Calculated properties

compound & symmetry & case & functional & remark & result & experiment \\
\hline
(100)-oriented ordered Zr$_{0.5}$Ti$_{0.5}$Si surface & #31 & film thickness 7.5 Å & DFT-LDA & - & electron work function 4.0 eV & - \\
(11-20)-oriented ordered Si$_{0.5}$Ge$_{0.25}$Sn$_{0.25}$ surface & #160 & 8.2 Å thick hydrogen-passivated film & revPBE & doubtful: it includes the strain energy of another functional's geometry & surface energy referenced to the bulk and molecular H$_2$ 0.205 J m-2 & - \\
AsGa$_3$Sb$_2$ & #6 & tin substitutional on gallium (site 3 of 6), 1 in every 12 substituted & r2SCAN meta-GGA & doubtful: it includes the strain energy of another functional's geometry & ΔE$_{sub}$ 1.1 eV & - \\
Mg4SSeTe2 & Pm & Bi substituting for Se, 1 in 4 & PBE0 & - & calculated energy gap between occupied and unoccupied states 0.000 eV & - \\
LaNi2SnSi & I4mm & In substituting for Si, 1 in 5 & DFT (PBE) & - & a 4.357 Å; unit cell dimension c 10.15 Å; ⟨d$_{NN}$⟩ (dopant site, 4-fold coordination) 2.749 Å; volume change per atom 2.799 % & - \\
(0001)-oriented rhombohedral O$_3$V$_2$ surface & - & film thickness 9.6 Å & RPBE & - & magnetic moment per atom 0.6 Bohr magnetons per atom & - \\
TaVN & P4/nmm & neutral Ta vacancy, 24-atom cell, from the pure elements & DFT-LDA & doubtful: it includes the strain energy of another functional's geometry & formation energy 3.6 eV & - \\
(11-20)-oriented wurtzite AgBr surface & - & film thickness 8.7 Å & PBE0+D3(BJ) & - & EA 3.7 eV & AgBr (Fm-3m): electron affinity = 3.5 eV \\
Ti8C5 & R-3m & O substituting for C (site 2 of 3), 1 in 20 & DFT (PBEsol) & - & electronic density of states near the Fermi level (within about 0.4 eV) 0.475 states/eV per atom & - \\
(100)-oriented PdPt$_5$Si$_3$ surface & #5 & film thickness 6.1 Å & DFT (PBE) & - & electron work function 5.1 eV & - \\
ordered Sn$_{0.125}$Si$_{0.875}$ & #215 & phosphorus substitutional on silicon (next to 4 Si), 1 in every 28 substituted & PET-MAD-S 1.6 (machine-learned potential) & - & ΔE$_{sub}$ 0.1 eV & - \\
zinc-blende SiGe & F-43m & (110) surface, 7.9 Å film, hydrogen-capped & DFT (PBEsol) & - & EA 3.4 eV & - \\
Nb & - & neutral interstitial nitrogen atom, 32-atom supercell, referenced to the pure elements & PW91 & doubtful: it includes the strain energy of another functional's geometry & formation energy -2.3 eV & - \\
As$_4$In$_6$PSb & #8 & neutral antimony-on-indium antisite (site 4 of 4), periodic cell with 36 atoms & DFT (PBEsol) & - & average outward displacement of the defect's nearest neighbors 0.113 Å; maximum atomic displacement in the host lattice 0.170 Å & - \\
C$_7$GeSi$_8$ & #6 & neutral carbon vacancy defect (site 1 of 7), periodic cell with 32 atoms & DFT (PBE) & - & electronic density of states near the Fermi level (within about 0.4 eV) 0.098 states/eV per atom & - \\
ordered Ga$_{0.75}$Al$_{0.25}$Sb & #8 & tin substitutional on aluminum (site 1 of 2), 1 in every 4 substituted & r2SCAN meta-GGA & - & calculated largest energy gap near the Fermi level 0.376 eV; calculated energy gap between occupied and unoccupied states 0.000 eV & - \\
AlInMgO$_4$ & #74 & neutral indium vacancy defect, 28-atom supercell, referenced to the pure elements & DFT (PBEsol) & - & formation energy 8.1 eV & - \\
TaAs2 & C2/m & (100) surface, 12.3 Å film & DFT (PBEsol) & doubtful: it includes the strain energy of another functional's geometry & E$_{surf}$ 1.7 J m-2 & - \\
(110)-oriented ordered Ta$_{0.5}$Nb$_{0.5}$C surface & #123 & film thickness 8.9 Å & r2SCAN meta-GGA & doubtful & electronic density of states near the Fermi level (within about 0.2 eV) 0.393 states/eV per atom & - \\
CN$_2$Nb$_4$ & #119 & neutral nitrogen vacancy defect (site 1 of 2), periodic cell with 35 atoms & DFT (PBEsol) & - & average outward displacement of the defect's nearest neighbors 0.037 Å; maximum atomic displacement in the host lattice 0.040 Å & - \\
AsClTi & - & neutral chlorine vacancy defect in a sheet, periodic cell with 36 atoms & DFT (PBEsol) & doubtful & electron work function 4.3 eV & - \\
InGa2Sb3 & I-4m2 & (100) surface, 8.9 Å film & SCAN & doubtful: it includes the strain energy of another functional's geometry & E$_{surf}$ 0.5 J m-2 & - \\
Hf3Ti2MoN6 & Pm & Cl substituting for N (next to 1 Hf, 2 Mo and 3 Ti), 16.7% Cl & r2SCAN meta-GGA & - & a 5.562 Å; length of lattice vector b 3.159 Å; unit cell dimension c 8.081 Å; ⟨d$_{NN}$⟩ (dopant site, 6-fold coordination) 2.581 Å; volume change per atom 10.80 % & - \\
ordered Ba$_{0.5}$Ca$_{0.5}$FCl & #99 & sulfur substitutional on fluorine, 1 in every 8 substituted & BLYP & - & total magnetization of the cell 0.999 μB; maximum site-projected spin moment 0.397 μB & - \\
K2Au2GeSe4 & Fddd & (001) surface, 11.8 Å film & WC & doubtful: it includes the strain energy of another functional's geometry & E$_{surf}$ 0.2 J m-2 & - \\
MnS & #119 & with +2% equibiaxial strain applied parallel to (001) & DFT (PBE) & - & a 3.996 Å; unit cell dimension c 5.220 Å & - \\
S$_3$Sb$_2$ & #166 & - & PBE+D3(BJ) & - & volume per atom 24 A^3/atom & S3Sb2 (Pnma): volume = 24.25 Å³/atom (diffraction) \\
perovskite-type NbO$_3$Rb & #38 & neutral niobium vacancy defect, periodic cell with 30 atoms & PBE0@PBE & - & calculated energy gap between occupied and unoccupied states 3.754 eV; total magnetization of the cell 1 μB; maximum site-projected spin moment 0.246 μB & - \\
ordered Sn$_{0.5}$Ge$_{0.5}$SSe & #6 & 2D sheet, layer count 1 & PBE0@PBE & doubtful & EA 4.9 eV & - \\
(110)-oriented AgAlCuNi surface & #99 & film thickness 6.2 Å & DFT (PBE) & - & electron work function 4.4 eV & - \\
ordered WAsI$_{0.25}$Br$_{0.75}$ & #6 & - & r2SCAN+D3(BJ) & - & mean interatomic distance between iodine and its 3 nearest neighbouring atoms 2.818 Å; mean interatomic distance between bromine and its 3 nearest neighbouring atoms 2.606 Å & - \\
(11-20)-oriented B$_2$NP surface & #160 & film thickness 5.8 Å & DFT (PBEsol) & - & ionization energy 5.4 eV & - \\